First-principles data

According to rev-vdW-DF2, trigonal TaWSe3Te (space group P3m1) has an a-axis length of 3.434 Å, a cell parameter along the c axis of 13.19 Å, a crystal density of 8.989 g cm⁻³, a mean nearest-neighbour distance of 2.610 Å, a shortest Se nearest-neighbour distance of 2.560 Å and a first-shell Se bond distance (max.) of 2.604 Å. According to PET-MAD-S 1.6 (machine-learned potential), tetragonal Zn2Au (space group I4/mmm) (+2.25% uniaxial deformation along [110], cell otherwise fixed) has a min. optical phonon freq. at Γ (imag. as negative) of 91.75 cm-1. According to SevenNet-0 (machine-learned potential), orthorhombic PbNb2S (space group Imm2) has a cell volume per atom of 19.4 Å³ per atom. At the LDA level, WReS4 (space group P-6m2) (at 4 GPa) shows an electronic DOS in a window of about ±0.2 eV centered on the Fermi energy of 0.526 states/eV per atom and a max. atomic spin moment ms of 0.000 Bohr magnetons. According to LDA, orthorhombic CrMo7N8 (space group Pmm2) has an electronic DOS in a window of about ±0.4 eV centered on the Fermi energy of 0.465 states/eV per atom. At the PET-OMAD-S (machine-learned potential) level, tetragonal Ca6PAsCl6 (space group P4/mmm) shows an elastic stiffness c44 of 21.24 GPa, a Hill-averaged Poisson ratio of 0.230, a longitudinal wave velocity of the polycrystalline aggregate of 5.630 km/s, a transverse acoustic velocity vT in polycrystalline form of 3.333 km/s and a Debye temperature from elastic constants of 372.0 K. At the GGA-PBEsol level, orthorhombic Ti3WO8 (space group C222) (ε_biax = -1.5% in the (010) plane) shows a first-shell O bond distance (max.) of 2.033 Å and an εzz (z normal to the (010) plane) of 2.876 %. At the GGA-PBE level, Zn2SnGeO6 (space group R3) (+2% biaxial strain in the (0001) plane) shows a cell volume per atom of 11.3 Å³ per atom. According to r²SCAN, rhombohedral silver cobalt oxide (AgCoO2) (space group R-3m) has a crystal density of 7.963 g cm⁻³, a mean nearest-neighbour distance of 2.078 Å, an a-axis length of 2.841 Å, a cell parameter along the c axis of 17.79 Å and a mean bond length between the Ag site and its 6 nearest neighbours of 2.569 Å. Measurements on it find a = 2.873, c = 18.336 Å (3-layer polytype, powder). According to PBE+D3(BJ), orthorhombic antimony sulfobromide (SbSBr) (space group Pnma) has a conduction-band effective mass of 0.37 m0. According to GGA-PBEsol, trigonal ordered Ta0.5Nb0.5C (space group P3m1) has a cell volume per atom of 11.0 Å³ per atom. According to r²SCAN, β-silicon nitride (space group P63/m) (P63 before optimization) has a min. optical phonon freq. at Γ (imag. as negative) of 185.2 cm-1 and a mean high-frequency relative permittivity of 4.004. In the lab, it shows an electronic permittivity of 4. At the GGA-PBE level, orthorhombic cadmium antimonide (CdSb) (space group Pbca) (ε_biax = -3% in the (010) plane) shows a mean biaxial stress (tension positive) of -1.803 GPa. At the LDA+SOC level, PbSnSeTe (space group R3m) shows a theoretical band-gap energy of 0.16 eV. According to LDA, MnCoB2 (space group Pmn21) has a magnetization M of 0.44 μB/atom. In the lab, Co0.5Mn0.5B (alloy, Pnma) shows a saturation moment per atom of 0.4245 μB (VSM). At the GGA-PBEsol level, ScInGa2O6 (space group Cm) (+1% biaxial strain in the (001) plane) shows a theoretical band-gap energy of 2.17 eV. According to SevenNet-l3i5 (machine-learned potential), cubic CuCoNb6 (space group Pm-3) (+1.6% strain applied along the [001] axis) has a strain energy per atom of 2.197 meV per atom and a uniaxial stress σ (positive in tension) of 2.613 GPa. At the r²SCAN level, monoclinic TiZrZn2O6 (space group C2/m) shows a conduction-band effective mass of 1.28 m0. At the GGA-PBEsol level, tetragonal ordered SrCl0.4Br1.6 (space group P4/n) shows a compression modulus of 29 GPa. According to WC, tetragonal lithium indium selenide (LiInSe2) (space group P-4m2) has a min. optical phonon freq. at Γ (imag. as negative) of 56.93 cm-1. According to GGA-PBEsol, rutile-type ZrO2 (space group P42/mnm) has an a-axis length of 4.854 Å, a cell parameter along the c axis of 3.243 Å, a crystal density of 5.356 g cm⁻³, a mean nearest-neighbour distance of 2.098 Å, a shortest O nearest-neighbour distance of 2.098 Å and a first-shell O bond distance (max.) of 2.100 Å. Experimentally, ZrO2 (baddeleyite, P21/c) has a density of 5.89 g/cm³. At the GGA-PBE level, tetragonal HgMnBa2S4 (space group P4/mmm) (alternating spin-up and spin-down (100) planes) shows a cell volume per atom of 29.9 Å³ per atom. According to GGA-PBE, WSe3 (space group P6/mmm) has an electronic DOS in a window of about ±0.4 eV centered on the Fermi energy of 0.702 states/eV per atom. According to LDA, tetragonal Sn3ZnO4 (space group P4mm) has a harmonic mean of the directional hole effective masses of 0.988 m0.